Simulation summary

Q: What does MACE-MPA-0 (machine-learned potential) give for YSc3Al3N7 [I4mm]?
A: The mean atomic volume is 11.0 Å³ per atom.

Task: estimate the r2SCAN meta-GGA result for cubic RbNiF3 [Pm-3m].
Answer: mean atomic volume 13.4 Å³ per atom
Experiment gives RbNiF3 (P63/mmc) a volume of 14.10 Å³/atom (diffraction).